tetragonal BaCaSb2N2 (space group P-4m2, #115); DFT (PBEsol) (remark: doubtful: two programs disagree under PBEsol); ħω_p,c: 1.637 eV; ρ × λ parallel to the c axis: 81.20 10⁻¹⁶ Ω m²
tetragonal Lu2PdAg (space group P4/mmm, #123), +0.5% [110] uniaxial strain; r2SCAN meta-GGA (remark: doubtful); average DOS within approximately ±0.2 eV of the Fermi level: 0.535 states/eV per atom; avg. Fermi velocity vF: 7.027 10⁵ m/s
cubic MgScPdCu (space group F-43m, #216); r2SCAN meta-GGA; ρ_calc: 6.019 g cm⁻³; mean nearest-neighbour distance: 2.778 Å; unit-cell parameter a: 6.415 Å; average of the 8 shortest interatomic distances from the Pd site: 2.778 Å
hexagonal CrRh2 (space group P63/mmc, #194); DFT-LDA; formation enthalpy: -0.1 eV/atom
LaAgAu2 (space group I4/mmm); mBEEF; average volume per atom: 22 A^3/atom
monoclinic ZrVS4 (space group P2/m, #10); rVV10; formation enthalpy: -1.3 eV/atom
orthorhombic InGa3N4 (space group Pmm2, #25); DFT (PBEsol); theoretical bandgap: 0.9 eV; vs experiment: In0.25Ga0.75N (alloy, wurtzite, P63mc): band gap = 2.71 eV (film, spectroscopic ellipsometry)
Ca2Zn3Al (space group Cm); HISS; theoretical bandgap: 0.0 eV
orthorhombic La2AlSi (space group Amm2, #38); DFT-LDA; average DOS within approximately ±0.2 eV of the Fermi level: 0.951 states/eV per atom; avg. Fermi velocity vF: 2.575 10⁵ m/s
cubic TiRuRhGe (space group F-43m, #216); HSE06 hybrid DFT; average DOS within approximately ±0.2 eV of the Fermi level: 0.925 states/eV per atom; avg. Fermi velocity vF: 2.231 10⁵ m/s
orthorhombic Si2CSn (space group Fmm2, #42), +3.6% (001) biaxial strain; r2SCAN meta-GGA; longest Si–X distance (X = first-shell neighbor): 1.942 Å; strain along the (001) plane normal: -2.258 %
rhombohedral SrGeS2 (space group R-3m, #166); DFT-LDA (remark: doubtful: it includes the strain energy of another functional's geometry); formation enthalpy: -1.2 eV/atom
tetragonal RhCu2Ga (space group P4/mmm, #123); PET-MAD-S 1.6 (machine-learned potential) (remark: without LO-TO splitting); ω_max(Γ): 241 1/cm
tetragonal CsAuC2 (space group P4/mmm, #123); HSE06 hybrid DFT; formation enthalpy: 0.1 eV/atom
Co3Si (space group P63/mmc), +1% biaxial strain in the (10-10) plane; TM; average DOS within approximately ±0.2 eV of the Fermi level: 0.981 states/eV per atom; E(ε) − E(0): 3.412 meV atom⁻¹; half-trace of the in-plane stress tensor (compression negative): 5.299 GPa
rhombohedral Mg2CdHg4S7 (space group R3m, #160), +1.5% (0001) biaxial strain; DFT (PBEsol); E(ε) − E(0): 3.373 meV atom⁻¹; half-trace of the in-plane stress tensor (compression negative): 1.474 GPa
MgZrIrTl (space group F-43m); DFT (PBEsol); directionally averaged hole effective mass (harmonic mean): 0.495 m₀; G_Hill: 34.78 GPa; Young's modulus E in the Hill approximation: 96.25 GPa; C11: 149.6 GPa; C12: 132.4 GPa
BaCaZn2Al2 (space group P-3m1); HSEsol; average volume per atom: 25 A^3/atom
Na3Mg2BiO6 (space group C2/m); DFT (PBEsol) (remark: doubtful); directionally averaged hole effective mass (harmonic mean): 3.180 m₀
tetragonal LaVO4; WC (remark: doubtful: it includes the strain energy of another functional's geometry); formation enthalpy: -3.1 eV/atom
rhombohedral B5P3AsSb (space group R3m, #160); MACE-MPA-0 (machine-learned potential); formation enthalpy: -0.1 eV/atom
tetragonal AuIn3As2Te2 (space group P-4m2, #115), at 2 gigapascals; HSE06 hybrid DFT; theoretical bandgap: 0.0 eV
orthorhombic Ga2Al2As3Sb (space group Amm2, #38); MVS; directionally averaged hole effective mass (harmonic mean): 0.246 m₀
hexagonal Ca2AuCuP2 (space group P-6m2, #187), +0.5% (10-10) biaxial strain; r2SCAN meta-GGA; lowest optical phonon frequency at Γ (imaginary shown as negative): 75.22 1/cm